SCAN predicts that fcc zinc metal has a cell volume per atom of 13.9 Å³/atom. As measured, Zn (P63/mmc) has a volume of 15.21 Å³/atom (diffraction).

GGA-PBEsol predicts that hexagonal-diamond germanium (space group No. 194) (at 3 GPa) (remark: without LO-TO splitting) has a highest-frequency Γ mode without LO–TO splitting of 303 1/cm. In the lab, Ge (4-layer polytype, P63/mmc) at ambient pressure shows a highest zone-centre phonon of 299 cm⁻¹ (powder, Raman).

MACE-MPA-0+D3(BJ) (machine-learned potential) gives In2AlN3 (space group No. 119) an enthalpy of formation of -0.49 eV per atom.

GGA-PBEsol predicts that Ni2Ge (space group P63/mmc) has an a of 3.976 Å, a c-axis lattice parameter of 5.017 Å, a mass density of 9.188 g/cc, a mean nearest-neighbour distance of 2.366 Å, a minimum distance from Ni to its nearest neighbors of 2.296 Å and a longest Ni–X distance (X = first-shell neighbor) of 2.616 Å. In experiments on it, a = 3.96 Å (NiAs type).